DFT results

1. zinc-blende HgTe: PBEsol Debye temperature from elastic constants 137.2 K [expt.: Debye temperature = 138 K]
2. Sn4S5Se3 (Cm): PET-OMAD-S+D3(BJ) (machine-learned potential) VRH shear modulus G 23.56 GPa, isotropic Young's modulus in the Voigt–Reuss–Hill (VRH) scheme 59.83 GPa, Poisson's ratio ν_H in the Hill approximation 0.270
3. NaNiFeAs2 (I-4m2): LAK electronic DOS in a window of about ±0.2 eV centered on the Fermi energy 0.380 states/eV per atom
4. cubic ZrO2 (Fm-3m): PBE atomic volume 11.1 A^3/atom [expt.: volume = 11.34 Å³/atom (diffraction)]
5. Cd2SeTe (P3m1), +3% biaxial strain in the (0001) plane, other dimensions held: PET-MAD-S 1.6 (machine-learned potential) energy relative to the unstrained structure 15.87 meV/atom, mean in-plane normal stress in the tension-positive convention 2.490 GPa
6. CrFePtNi (Pmm2), +0.75% biaxial strain in the (100) plane: MACE-MPA-0 (machine-learned potential) atomic volume 13.0 A^3/atom
7. Ta3GeSn2 (P3m1): PET-OMat-S (machine-learned potential) elastic tensor component C11 125.7 GPa, elastic tensor component C12 91.02 GPa, elastic tensor component C13 36.64 GPa, elastic tensor component C33 47.56 GPa, elastic tensor component C44 -27.68 GPa
8. LaYAl2O6 (P-3m1): HSE06@PBE calculated E_gap 5.03 eV